BeAgKF$_{4}$ (No. 82) by HSE06 hybrid DFT -> calculated lowest direct bandgap 5.10 eV
Ag$_{2}$Ba$_{3}$Te$_{6}$ (No. 44) by r2SCAN+rVV10 -> heat of formation -1.22 eV per atom
BiCa$_{3}$F$_{4}$ (No. 123) by r2SCAN+rVV10 -> energy relative to the most stable decomposition products 1 meV per atom, D(E$_{F}$) 0.07 per eV per atom
BeB2 (Cmcm) by PBEsol, quasi-harmonic to first order -> average linear thermal expansion coefficient at 300 K (PBEsol) 5.2 ppm/K, average linear thermal expansion coefficient from 300 to 1000 K calculated with PBEsol 8.4 ppm/K, average Grüneisen parameter at 300 K (PBEsol) 0.89
InCs$_{2}$SbCl$_{6}$ (No. 225) by r2SCAN+rVV10 -> magnetic moment per atom 0.00 μB/atom
RbPd2Se3 (P-3m1) by an independent-particle absorption spectrum (r2SCAN, shifted to HSE06's gap) (remark: by direct transitions alone, 0.12 eV above the indirect gap) -> absorption onset (α = 1 μm⁻¹) 1.38 eV
Tl$_{2}$PtSe (No. 140) by r2SCAN+rVV10 -> magnetic moment per atom 0.00 μB/atom
BiThO3(IO3) (Pc) by r2SCAN, of the electrons alone, at long wavelengths -> birefringence δ 0.134, n 2.206
SbTeI (C2/m) by r2SCAN meta-GGA -> m$_{h}$* along the heaviest direction 1.19 m_e, energy separation to the next band at the valence band maximum 0.55 eV, minimum energy separation to the next conduction band for states near the CBM 0.73 eV, minimum energy spacing between the highest and second-highest valence bands near the band edge 0.21 eV
Li2ZnO2 (P-3m1) by r2SCAN meta-GGA -> magnetic moment per atom 0.00 μB/atom
Zn4Te5 (C2) by r2SCAN+rVV10 -> magnetic moment per atom 0.00 μB/atom
Na$_{3}$N$_{6}$F (No. 164) by HSE06 hybrid DFT -> magnetic moment per atom 0.00 μB/atom
antiperovskite Ca3PbO (Pm-3m) by r2SCAN+rVV10 -> volume per atom 22.4 A^3/atom [expt.: volume = 22.77 Å³/atom (diffraction)]
Bi$_{10}$In$_{13}$K$_{4}$ (No. 217) by r2SCAN+rVV10 -> minimum optical vibrational frequency 18 cm^-1, highest zone-centre vibrational wavenumber excluding the longitudinal-optical (LO) shift 164 cm^-1, frequency ω for in-phase motion of potassium and its periodic copies 49 cm^-1
Ra3Pd2PtCd3 (P-62m) by GGA-PBE -> volume per atom 29.2 A^3/atom
cubic CuCs$_{2}$SbCl$_{6}$ by r2SCAN meta-GGA -> m$_{h}$* along the heaviest direction 0.551 m_e, energy separation to the next band at the valence band maximum 0.53 eV, larger of the average electron and hole effective masses 0.55 m_e
shandite Tl$_{2}$Rh$_{3}$S$_{2}$ by r2SCAN meta-GGA -> volumetric mass density 9.87 g/cm³, energy relative to the most stable decomposition products -53 meV per atom, E$_{coh}$ per atom 4.18 eV per atom, D(E$_{F}$) 0.58 per eV per atom
Ge1 Ir2 Si1 Sr1 (I4mm, No. 107) by phonons alone in r2SCAN, at 300 K -> r2SCAN electron mean free path at 300 K 13.5 nm
La2O2(C4O4) (C2/m) by DD-r2SCANH with spin-orbit coupling -> calculated energy gap 5.26 eV
Al$_{2}$GaN$_{3}$ (No. 36) by a calculation of effective masses (r2SCAN on HSE06's structure, without spin-orbit coupling) -> r2SCAN-calculated average m$_{h}$* 1.15 m_e, electron effective mass for density of states calculations 0.29 m_e, lightest principal electron mass 0.29 m_e, electron effective mass in the heaviest direction 0.30 m_e, splitting between the lowest and next conduction bands at the conduction band minimum 1.69 eV, valence-band DOS effective mass 1.65 m_e
SnCu$_{2}$K$_{2}$Te$_{4}$ (No. 42) by HSE06 hybrid DFT -> calculated lowest direct bandgap 0.85 eV
Al$_{2}$CaSe$_{4}$ (No. 66) by the Wannier-Mott model (on r2SCAN's masses and permittivity) (remark: by the Wannier-Mott model) -> calculated binding energy of the exciton associated with the optical gap 0.14 eV
infinite-layer NiLaO$_{2}$ by r2SCAN meta-GGA -> maximum on-site magnetic moment 0.97 Bohr magnetons, spontaneous magnetization 0.00 T, modulus of the electron spin polarization P(E$_{F}$) 0.0 %, E(lowest non-FM order) − E(FM) -76 meV per magnetic atom
HfSb$_{2}$S$_{5}$ (No. 12) by HSE06 hybrid DFT -> calculated lowest direct bandgap 2.35 eV